First-principles data

| crystal | symmetry | case | method | remark | result | experiment |
|---|---|---|---|---|---|---|
| AgCuCl2 | R3m | - | PBE | - | E_form -0.42 eV per atom | - |
| hexagonal ReB₂ | - | +1% uniaxial strain along [1-100] | PBEsol | - | average DOS within approximately ±0.2 eV of the Fermi level 0.211 states/eV per atom; total energy per atom referenced to zero strain 1.687 meV/atom; uniaxial stress (tension positive) 5.959 GPa | - |
| rhombohedral N2 Si1 Zn1 | R3̄m, No. 166 | +1.8% shear strain between [0001] and [11-20] | r2SCAN | - | total energy per atom referenced to zero strain 0.597 meV/atom; τ 1.247 GPa | - |
| tetragonal Ge2 Se1 Te3 Zn2 | P4/mmm, No. 123 | - | PET-OMat-S (machine-learned potential) | - | modulus of rigidity (Hill average) 27.59 GPa; Young's modulus E in the Hill approximation 68.88 GPa; elastic stiffness c11 75.59 GPa; elastic stiffness c12 37.51 GPa; elastic stiffness c13 20.29 GPa; elastic stiffness c33 103.5 GPa | - |
| orthorhombic cadmium mercury sulfide (CdHg₂S₃) | Imm2, No. 44 | - | Stillinger-Weber (force field) | - | lowest zone-centre optic mode frequency (negative when imaginary) 70.37 cm^-1 | - |
| tetragonal Sc-Zr-Ru-Ni compound ScZrRu₃Ni₃ | P4̄m2, No. 115 | +1.6% uniaxial strain along [110], other dimensions held | PET-OMat-S (machine-learned potential) | - | total energy per atom referenced to zero strain 3.080 meV/atom; uniaxial stress (tension positive) 4.239 GPa | - |
| rhombohedral Mg-Pb compound MgPb | R3̄m, No. 166 | - | PBE | - | D_calc 7.174 g/cm^3; ⟨dNN⟩ 3.192 Å; length of lattice vector a 3.559 Å; unit cell dimension c 14.66 Å; Mg-site bond length averaged over the 12 nearest neighbours 3.375 Å | - |
| cubic lithium cobalt fluoride (Li₄CoF₇) | F4̄3m, No. 216 | -0.75% biaxial strain in the (001) plane | PBE | - | maximum atom-resolved spin moment 3.127 Bohr magnetons | - |
| magnesium copper chloride (Mg₃CuCl₈) | - | atomically thin sheet, -0.8% biaxial strain in its plane | PBEsol | - | vacuum work function 7.06 eV | - |
| rock salt ZnO | Fm3̄m, No. 225 | -3% biaxial strain in the (110) plane | rigid-ion Morse (force field) | - | total energy per atom referenced to zero strain 21.25 meV/atom; mean in-plane stress σ∥ (positive = tensile) -13.13 GPa | - |
| trigonal tin germanide (SnGe₃) | P3m1, No. 156 | +1.5% shear strain between [1-100] and [0001] | PBE | - | average DOS within approximately ±0.2 eV of the Fermi level 0.084 states/eV per atom; total energy per atom referenced to zero strain 0.537 meV/atom; τ 0.425 GPa | - |
| Ti5Al2C3 | R-3m | +3% biaxial strain in the (0001) plane | r2SCAN | - | average DOS within approximately ±0.2 eV of the Fermi level 0.295 states/eV per atom; total energy per atom referenced to zero strain 27.24 meV/atom; mean in-plane stress σ∥ (positive = tensile) 10.65 GPa | - |
| rutile-type ZrO2 | P42/mnm | -1% biaxial strain in the (001) plane | rigid-ion Morse (force field) | - | volume per atom 12.6 Å³ per atom | unstrained ZrO2 (P21/c): volume 11.73 Å³/atom (298 K, diffraction) |
| monoclinic Fe-Co-Pd compound Fe₂CoPd | P2/m, No. 10 | - | PET-OMat-S (machine-learned potential) | - | volume per atom 12.6 Å³ per atom | - |
| monoclinic Ge1 N4 Si2 | Pm, No. 6 | -2% uniaxial strain along [001] | GFN1-xTB (tight binding) | doubtful | CBM effective mass 1.30 mₑ | - |
| orthorhombic cesium tantalum niobium oxide (Cs₂TaNbO₆) | Pmm2, No. 25 | -2.4% biaxial strain in the (001) plane | r2SCAN | - | longest Nb bond length in the first coordination shell 1.959 Å; lattice strain Δd/d0 of the (001) planes 3.291 % | - |
| rhombohedral Ge1 Hf1 O8 Si2 | R3m, No. 160 | - | PBE | - | E_form -2.60 eV per atom | - |
| trigonal Mg₃As₂ | - | - | PBE | - | elastic stiffness c33 85.28 GPa; elastic stiffness c44 18.09 GPa; Poisson's ratio (Voigt–Reuss–Hill average) 0.355; polycrystalline longitudinal elastic wave velocity vl 4.561 km s⁻¹; transverse wave speed cT in a polycrystalline solid 2.160 km s⁻¹; Debye temperature from elastic constants 258.5 K | - |
| cubic Ta-Nb-Mn compound TaNbMn₄ | F4̄3m, No. 216 | - | PBEsol | - | D_calc 10.75 g/cm^3; ⟨dNN⟩ 2.514 Å; length of lattice vector a 6.732 Å; Mn-site bond length averaged over the 6 nearest neighbours 2.380 Å | - |
| hexagonal molybdenum vanadium sulfide (MoVS₄) | P6̄m2, No. 187 | -2.4% biaxial strain in the (0001) plane | PBE+D3(BJ) | - | magnetic moment per atom 0.10 Bohr magnetons per atom | - |
| orthorhombic silver cadmium aluminum telluride (AgCd₂AlTe₄) | Amm2, No. 38 | - | MACE-MPA-0 (machine-learned potential) | - | E_form -0.41 eV per atom | - |
| cubic PbZrO3 | Pm-3m | - | PW91 | - | volume per atom 14.5 Å³ per atom | PbZrO3 (Pbam): volume 14.25 Å³/atom (300 K, diffraction) |
| tetragonal strontium hafnium tin oxide (Sr₂HfSnO₆) | I4/m, No. 87 | - | PBEsol | - | CBM effective mass 0.39 mₑ | - |
| cubic strontium nickel niobium oxide (Sr₂NiNbO₆) | Fm3̄m, No. 225 | - | PBE+U | - | length of lattice vector a 7.978 Å | - |
| tetragonal lead titanium oxide (PbTiO₃) | P4mm, No. 99 | - | vdW-DF-cx | - | calculated direct band gap 1.879 eV | - |
| Al1 B3 N2 P2 | - | atomically thin sheet | HSE06 | - | conduction band minimum below the vacuum level 3.28 eV | - |
| trigonal molybdenum chromium nitride (Mo₇CrN₈) | P3m1, No. 156 | +3.6% biaxial strain in the (0001) plane, other dimensions held | PBEsol | doubtful: the average over energy may be far from the value at the Fermi level itself, and can even change the other way | average DOS within approximately ±0.4 eV of the Fermi level 0.443 states/eV per atom | - |
| tetragonal tantalum phosphide (TaP₄) | P4/mmm, No. 123 | - | r2SCAN | - | E_form -0.23 eV per atom | - |
| orthorhombic F1 In1 Mn1 O5 Sr2 | Pmmm, No. 47 | - | PBE | not the ground state; doubtful | average DOS within approximately ±0.2 eV of the Fermi level 0.150 states/eV per atom; near-EF spin polarization 92.78 % | - |
| Pt3 S5 Se1 | - | atomically thin sheet | RPBE | doubtful | conduction band minimum below the vacuum level 4.28 eV | - |
| tetragonal barium strontium titanium oxide (BaSrTi₂O₆) | P4/mmm, No. 123 | -0.5% biaxial strain in the (110) plane | PBEsol | - | directional harmonic mean hole mass ⟨1/mh*⟩⁻¹ 1.123 mₑ; total energy per atom referenced to zero strain 0.860 meV/atom; mean in-plane stress σ∥ (positive = tensile) -1.942 GPa | - |
| tetragonal hafnium oxide (HfO₂) | P4₂/nmc, No. 137 | at 2 GPa | GW (G₀W₀@LDA) | - | calculated direct band gap 6.452 eV | HfO2 (phase not stated) at ambient pressure: smallest direct gap 5.9 eV |